Computed values

Mo by PBEsol+SOC -> density of states within about 0.2 eV of the Fermi level 0.618 states/eV per atom, mean Fermi velocity 7.828 10⁵ m/s
WMoIrAg (Pmm2) by SevenNet-0 (machine-learned potential) (remark: doubtful: it relaxed to a cell whose proportions differ from the given one's by over 8%; without LO-TO splitting) -> top optical phonon 198 cm-1
ordered In0.75Al0.25N (Cm), +1.5% biaxial strain in the (001) plane by RPBE -> calculated band gap 0.3 eV
L12 PtFe3 (Pm-3m), at 3 GPa by MEAM (force field) -> volume 12 Å³/atom; vs expt.: PtFe3 (Pm-3m) at ambient pressure: volume 12.97 Å³/atom (diffraction)
PbSi2Ge3 (P3m1), +0.75% biaxial strain in the (0001) plane by GGA-PBE -> volume 26 Å³/atom
Ga2CdAs2 (Cmmm), at 2 GPa by DFT-LDA (remark: doubtful) -> density of states within about 0.2 eV of the Fermi level 0.390 states/eV per atom
V4C3Si (P63/mmc) by GGA-PBEsol -> energy of formation -0.6 eV/atom
V6AlP (Pm-3) by SevenNet-l3i5 (machine-learned potential) -> lowest optical phonon at the zone centre (negative if imaginary) 157.6 cm⁻¹
ZrBaSe3 (Pnma) by GGA-PBEsol -> shear modulus (Hill average) 27.68 GPa, Young's modulus (Hill average) 69.76 GPa, Poisson's ratio (Hill average) 0.260, longitudinal speed of sound in a polycrystal 3.821 km/s, transverse speed of sound in a polycrystal 2.175 km/s
NiPdCo5 (Cm) by BLYP -> density of states within about 0.2 eV of the Fermi level 1.115 states/eV per atom, spin polarisation near the Fermi level -74.24 %, largest spin moment on one atom 1.730 μB
ordered In0.5Ga0.5AlSe3 (Pm) by GW (G0W0@PBEsol) -> calculated band gap 1.8 eV
Sr7CaTi8O24 (Pm-3m), -0.5% biaxial strain in the (111) plane by GGA-PBE -> energy relative to the unstrained cell 0.777 meV/atom, mean in-plane stress, positive in tension -1.779 GPa
Ag2CaSiO4 (I-42m) by SevenNet-0 (machine-learned potential) -> volume 14 Å³/atom
CuLi2O2 (C2/c), -0.5% uniaxial strain along [100] by SCAN -> density of states within about 0.2 eV of the Fermi level 0.444 states/eV per atom
CoCuAl2 (Cmme), +1.5% biaxial strain in the (001) plane by GGA-PBEsol -> volume 12 Å³/atom
ordered BiSbS1.5Se1.5 (R3m), at 1 GPa by PBE+D3(BJ) (remark: doubtful: the gap is so narrow that the bands may be inverted) -> hole mass (harmonic mean over directions) 0.249 m_e
ordered Ga0.5Al0.5P0.25As0.75 (P-4m2), +1% biaxial strain in the (001) plane by PET-OMAD-S (machine-learned potential) -> energy relative to the unstrained cell 1.399 meV/atom, mean in-plane stress, positive in tension 0.999 GPa
AlInO3 (R3) by SevenNet-0 (machine-learned potential) -> elastic constant C44 53.39 GPa, Poisson's ratio (Hill average) 0.280, longitudinal speed of sound in a polycrystal 6.588 km/s, transverse speed of sound in a polycrystal 3.641 km/s, elastic Debye temperature 539.9 K
SnHfSr2O6 (P4/m), +2% biaxial strain in the (001) plane, other dimensions held by GGA-PBEsol -> energy relative to the unstrained cell 10.94 meV/atom, mean in-plane stress, positive in tension 6.507 GPa
BaSiO3 (Amm2), -1% biaxial strain in the (001) plane by GGA-PBEsol -> longest distance from O to its first shell of neighbours 1.751 Å, strain normal to the (001) plane 0.681 %
Bi2Te2Se, two-dimensional structure, +1% biaxial strain in its plane by WC -> hole mass (harmonic mean over directions) 0.509 m_e
AlGaBAs3 (P3m1) by r²SCAN -> energy of formation -0.2 eV/atom
ordered NbAs0.25P0.75 (Pmm2) by PET-OMat-S (machine-learned potential) -> lowest optical phonon at the zone centre (negative if imaginary) 81.88 cm⁻¹
CsCl-type PdCu by GGA-PBEsol -> lattice constant a 2.963 Å, density 10.85 g/cm³, mean distance to the nearest neighbour 2.566 Å, shortest distance from Pd to its first shell of neighbours 2.566 Å, longest distance from Pd to its first shell of neighbours 2.566 Å; vs expt.: a = 2.99 Å (CsCl type)